First-principles data

* YAgSi (#189): PET-OMat-S (machine-learned potential) E_form -0.61 eV per atom
* In2AsN (#123), under 8 GPa pressure: HSE06 hybrid DFT lowest zone-center optical phonon frequency (negative if imaginary) -169.0 cm-1
* ordered Cd0.25Zn0.75Se (#160): DFT (PBEsol) lowest zone-center optical phonon frequency (negative if imaginary) 33.08 cm-1, κl,avg (300 K) 6.407 W/m-K, phonon thermal conductivity κph in the plane normal to c at 300 K 7.106 W/m-K, directionally averaged lattice thermal conductivity at 300 K without isotope scattering 6.605 W/m-K
* Ga2Al2PSb2As (#5): WC atomic volume 25.0 Å³ per atom
* TaP (I41md), -2.4% uniaxial strain along [110]: r2SCAN meta-GGA atomic volume 15.5 Å³ per atom
* Nb2MoRu (Fm-3m): AM05 theoretical bandgap energy 0.00 eV
* SrCaHf2O6 (#44): GW (G0W0@PBEsol) theoretical lowest direct band-gap energy E_dir 5.886 eV
* wurtzite beryllium monoxide (#186), +2% biaxial strain in (10-10), no Poisson relaxation: r2SCAN meta-GGA static dielectric constant κ 7.4; vs experiment: unstrained BeO (P63mc): static permittivity 7.35 (293 K, dielectric measurement at 2 MHz)
* GeTiO4 (#65): DFT-LDA (remark: doubtful: it includes the strain energy of another functional's geometry) E_form -2.70 eV per atom
* ZnSiN2 (zinc silicon nitride) (#160): PBEsol on HSE06 bands with spin–orbit coupling spherically averaged electron mobility μn (300 K) 780.2 cm² V⁻¹ s⁻¹, 300 K electron mobility parallel to the basal plane 917.9 cm² V⁻¹ s⁻¹, electron mobility along the c axis at 300 K 504.8 cm² V⁻¹ s⁻¹, hole mobility μh at 300 K (averaged over directions) 49.87 cm² V⁻¹ s⁻¹, in-plane (ab) hole mobility at 300 K 69.22 cm² V⁻¹ s⁻¹, 300 K hole mobility along the crystallographic c axis 11.18 cm² V⁻¹ s⁻¹
* magnesium metagermanate ilmenite: r2SCAN meta-GGA a-axis lattice constant 4.945 Å, lattice parameter c 13.73 Å, density ρ 4.967 g/cm3, mean NN distance 1.897 Å, minimum first-shell distance around Mg 2.017 Å, longest Mg–X distance (X = first-shell neighbor) 2.169 Å; vs experiment: a = 4.937, c = 13.741 Å (298 K, X-ray powder diffraction), density 4.97 g/cm³ (ilmenite)
* KGeP (#160): DFT (PBEsol) E_form -0.31 eV per atom
* NiTi (#11): HSE06 hybrid DFT mean density of states in a window of roughly ±0.2 eV centred on EF 0.261 states/eV per atom, average electron speed at the Fermi level 4.131 10⁵ m/s
* Pd3Cu5 (Cmmm), +1.6% uniaxial strain along [001]: HSEsol (remark: doubtful: it relaxed to a cell whose proportions differ from the given one's by over 8%) theoretical bandgap energy 0.00 eV
* Ba4Pt (#221): SG4 mean density of states in a window of roughly ±0.2 eV centred on EF 0.763 states/eV per atom
* TaMo5 (#65), -1% isotropic strain within the (001) plane: HSE06 hybrid DFT atomic volume 15.6 Å³ per atom
* As4SeS3Br4 (#8): PET-OMat-S+D3(BJ) (machine-learned potential) maximum phonon frequency at Γ (simulation cell) 325.4 cm-1
* BiSeBr (bismuth selenide bromide) (#186), +1.5% isotropic strain within the (0001) plane: HSE06+D3 (remark: without LO-TO splitting) highest phonon wavenumber at q = 0 (without LO–TO splitting) 185 cm-1; vs experiment: BiSeBr (Pnma): highest zone-centre phonon 180 cm⁻¹ (film, Raman)
* tetragonal SrNbO3: DFT (PBEsol) mean density of states in a window of roughly ±0.2 eV centred on EF 0.262 states/eV per atom
* TlSbF4 (#5), +2% biaxial strain in (001), no Poisson relaxation: DFT (PBEsol) (remark: doubtful: it relaxed to a cell whose proportions differ from the given one's by over 8%) lowest zone-center optical phonon frequency (negative if imaginary) 39.47 cm-1
* BiAlO3 (#8): HSE06 hybrid DFT density ρ 7.899 g/cm3, mean NN distance 1.903 Å, a-axis lattice constant 5.151 Å, unit-cell parameter b 5.131 Å, lattice parameter c 4.520 Å, β (conventional cell) 92.19 degrees; vs experiment: BiAlO3 (perovskite, R3c): density 8.201 g/cm³ (from unit-cell volume)
* IrAgCu2 (P2/m): DFT (PBEsol) bulk elastic modulus 198 GPa
* 3R-indium(II) selenide, under uniaxial strain of -3% in the [1-100] direction: CHGNet 0.3.0+D3(BJ) (machine-learned potential) (remark: without LO-TO splitting) highest phonon wavenumber at q = 0 (without LO–TO splitting) 167 cm-1; vs experiment: unstrained InSe (gamma (layered), R3m): highest zone-centre phonon 227 cm⁻¹ (Raman)
* VNbMo6 (#38): PET-OMAD-S (machine-learned potential) (remark: without LO-TO splitting) highest phonon wavenumber at q = 0 (without LO–TO splitting) 269 cm-1